RPBE//rev-vdW-DF2 predicts that the reaction Ru(C2H5)Cp(CO)2* + O* → Ru(CH3CH)Cp(CO)2* + OH* on Ru(0001) precovered with 5.0 O per nm² (1.59 nm² cell) has an activation barrier from the separately adsorbed reactants of 1.28 eV.
LAK ΔSCF on r2SCAN geometries predicts that an O atom (neighbours Ga at 1.82 Å (which has 4 O), Zn at 1.89 Å (4 O), Zn at 1.90 Å (5 O)) in a-InGaZnO4 at a low density of 5.53 g/cm³ (defect-free, quenched sample 6) (remark: not checked against measurements; a learned potential made the glass) has a core-level O 1s binding-energy shift (relative to its element's mean in the defect-free film) of -0.31 eV.
ωB97M-V//r2SCAN+rVV10 gives the reaction Sn* + SiCl4(g) → [1 Si in Sn's place]* + SnCl4(g) at a top Sn atom (originally bonded to 5 O) on bare rutile SnO2(110) (1.29 nm² cell) (remark: not checked against measurements; sensitive to the slab's thickness) a reaction energy of the conversion of -0.43 eV.
HISS predicts that an Al atom occupying a Hf lattice site in m-HfO2 (net spin 1 μB at charge 0 and 0 μB at charge -1) (remark: the same atoms are lower as another defect; the carrier changes its orbital on the way; the host also self-traps holes; such barriers missed their lab check, and real ones can be far lower) has a Marcus capture barrier (hole capture at charge -1) of 0.00 eV.
GGA-PBEsol predicts that interstitial Li in zinc-blende GeSi (F-43m) (ordered model, charge +1) has an on-site force constant of Li (in any direction) of 3.3 eV/Å².
HSE06-D3(BJ)//r2SCAN+rVV10 gives the reaction Ru(chd)(CO)3 → RuC9H8O3(NH2)* (in which the surface's Si-N bond parts, with what it took from the surface in brackets; Ru(chd)(CO)3 = tricarbonyl(1,3-cyclohexadiene)ruthenium) at a full inhibitor layer of butanal (bound by butanal → C4H8O*; 0.9 per nm²) on a-Si3N4 slab terminated by NH2 (4.3 nm⁻²) and NH (4.3 nm⁻²) (1.16 nm² cell) (remark: not checked against measurements; its edge-sharing tetrahedra may be unusually reactive; one patch of a glass that a learned potential made; the slab has a lower form) a transition-state energy (relative to the separated reactants) of 0.44 eV, an activation barrier (from the adsorbed state) of 1.34 eV, a shift of the transition-state energy by the inhibitor (inhibited less uninhibited surface, each at its best site) of -0.36 eV and a reaction energy (from the separated reactants to the adsorbed products) of -0.01 eV.
r2SCAN+rVV10//rev-vdW-DF2 predicts that the elementary step CH3NHCH2* + * → CH3NHCH* + H* on W(110) (remark: not checked against measurements) has a reaction energy (each species adsorbed separately) of -0.56 eV.
rev-vdW-DF2 predicts that In in place of one Mo atom 0.6 Å below the Si-terminated Mo3Si(110) surface has a height of In above the clean surface's top atoms of -0.08 Å, a displacement of In from the lattice site of 0.52 Å, a distance from In to the nearest Si of 2.66 Å, a distance from In to the nearest Mo of 2.95 Å, a Bader charge of In of 0.35 e and a largest displacement of a host atom of 0.15 Å.
r2SCAN+rVV10 predicts that (2,4-dimethylpentadienyl)(ethylcyclopentadienyl)ruthenium adsorbed on a full inhibitor layer of butylphosphonic acid (bound by BuPO3H2 → PC4H10O3* + ½ H2; 5.6 per nm²), less one molecule per cell, on bare TiN(100) slab (1.78 nm² cell) (remark: not checked against measurements) has a molecular adsorption energy (negative if bound) of -0.64 eV.
HSE predicts that an O dangling bond (backed by one Si) near the interface of SiO2 on Si(110) (model 2) (3.6 Å into the amorphous SiO2 from interface 2, Fermi level at the VBM of Si, against H2 molecules) (remark: one site in one model; not checked against measurements) has a formation energy from the H-passivated site (charge -1) of 2.90 eV.
rev-vdW-DF2 gives scandium adatom on a free-standing trigonal-prismatic (2H) WS2 monolayer (remark: not checked against measurements) a binding energy of the free neutral atom to the sheet (positive if bound) of 1.86 eV.
r2SCAN+rVV10 gives monoclinic (P21/c) HfO2 with Al on 3.12% of the cation sites, Gd on 3.12% of the cation sites and compensating vacancies on 1.56% of the O sites (stress-free, one quasi-random Hf30AlGdO63 cell) a mean static permittivity (at fixed strain) of 17.4, a lowest principal static permittivity (at fixed strain) of 14.8, a middle principal static permittivity (at fixed strain) of 18.4 and a highest principal static permittivity (at fixed strain) of 19.0.
HSE06 on r2SCAN geometries gives an O atom (bonded to 4 Zn; 2.65 Å from the defect) at an O vacancy holding one H (charge +1; as H on metal; the missing O was bonded to 2 Ga and 2 Zn; nearest metals Ga at 1.8 Å, Ga at 2.3 Å, Zn at 2.3 Å, Zn at 2.5 Å and Zn at 3.2 Å) in amorphous phase of In-Ga-Zn-O with 1:3:6 cation stoichiometry (remark: such values missed their lab check; a learned potential made the glass) a quadrupole coupling C_Q of ¹⁷O of -2.47 MHz.
optB88-vdW//rev-vdW-DF2 predicts that the reaction Si(CH3)(N(C(CH3)(NCH3))(CH3))* → Me-amd* + SiCH3* on Ni(111) (Me-amd: N,N'-dimethylacetamidinate) (remark: not checked against measurements) has a reaction energy (each species adsorbed separately) of -0.08 eV.
ωB97M-V//r2SCAN+rVV10 predicts that the ligand transfer O* + Hacnac → O-H* + acnac* (acnac = 4-iminopent-2-en-2-olate), which hands acnac to a top Zr atom (originally bonded to 6 O) on m-ZrO2(-111), clean surface (1.33 nm² cell) (remark: not checked against measurements) has an adsorption energy before reaction (negative if bound) of -2.20 eV, a reaction energy (from the separated reactants to the product) of -2.32 eV and a reaction energy (from the separated reactants to the product, in the surface's lowest form found) of -2.55 eV.
HSE06 ΔSCF on r2SCAN geometries gives a metal with a share of the trapped electrons at an O vacancy holding one H (charge -1; with two electrons trapped on metals) in amorphous In-Ga-Zn oxide (In:Ga:Zn = 1:1:2) (remark: not checked against measurements; a learned potential made the glass; without the cell's charged background, about 0.2 eV higher per unit of positive charge; most sites may ionize in a larger cell; most sites include a lasting rearrangement of the glass; most sites are probably less stable than at charge +1) a core-level In 3d binding-energy shift (relative to its element's mean in the defect-free film, mean over 14 sites where that is In) of -0.39 eV, a core-level In 3d binding-energy shift (relative to its element's mean in the defect-free film, lowest of 14 sites where that is In) of -0.81 eV, a core-level In 3d binding-energy shift (relative to its element's mean in the defect-free film, highest of 14 sites where that is In) of 0.02 eV, a core-level In 3d binding-energy shift (relative to its element's mean in the defect-free film, mean over the 3 sites where it's bonded to 3 O) of -0.12 eV and a core-level In 3d binding-energy shift (relative to its element's mean in the defect-free film, mean over the 9 sites where it's bonded to 4 O) of -0.50 eV.
DFT-LDA gives wz-AlN with Si and compensating vacancies on 6.25% and 2.08% of the cation lattice sites, respectively (stress-free, one quasi-random Al44Si3N48 cell, lowest unconstrained path found for polarization reversal in 48 formula units) (remark: not checked against measurements) a switching barrier of 70.2 meV per formula unit.
r²SCAN gives the Σ51 (551)[1-10] symmetric tilt grain boundary in diamond-cubic Si (remark: not checked against measurements) a work of separation of 3.08 J/m².
HSE gives ZrO2:B (Pca2₁, 6.25% cation-site substitution, 1.56% of O sites vacant for charge balance) (stress-free, one quasi-random Zr30B2O63 cell) (remark: not checked against measurements) a calculated band gap (counting any defect levels) of 5.31 eV.
harmonic transition-state theory on rev-vdW-DF2 predicts that cyclo[CH(SiCl)CHCHCHCH]_ads → Cp_ads + SiCl_ads on IrSi(011) (Si termination, b < a < c) (remark: this method missed its lab check on barriers) has a log10 of the forward rate constant in s⁻¹ (200 °C) of 5.2, a log10 of the forward rate constant in s⁻¹ (300 °C) of 6.7, a log10 of the forward rate constant in s⁻¹ (400 °C) of 7.7 and a log10 of the backward rate constant in s⁻¹ (300 °C, per site at unit coverages) of 8.8.
r²SCAN predicts that IrAl (Pm-3m) has a formation energy of -1.07 eV/atom. In the lab, it shows a formation enthalpy of -185 kJ/mol, or -0.961 eV per atom (give or take 0.018, by direct synthesis calorimetry).
r2SCAN+rVV10 predicts that polar orthorhombic (Pca21) ZrO2 with Al on 12.5% of the cation sites and Nb on 12.5% of the cation sites (stress-free, one quasi-random Zr24Al4Nb4O64 cell, single domain, axis 1 the long one and 3 along the polarization as counted from fluorite) (remark: not checked against measurements) has an elastic constant C44 of 70 GPa, an elastic constant C55 of 47 GPa and an elastic constant C66 of 85 GPa.
RPBE-D3//r2SCAN+rVV10 predicts that AlCl3 adsorbed on a bare anatase TiO2(001) slab (coverage 0.78 per nm², intact) (remark: not checked against measurements; partly dissociated, with a bond stretched by over 18%; the real surface's reconstruction is left out; a bond of the surface opens) has an adsorption energy (against half a free Al2Cl6 molecule) of -3.13 eV.
RPBE//rev-vdW-DF2 gives Ru2P (Pnma) (remark: not checked against measurements; has imaginary modes) a harmonic enthalpy of formation at 298 K (from solid Ru and black phosphorus) of -0.399 eV/atom.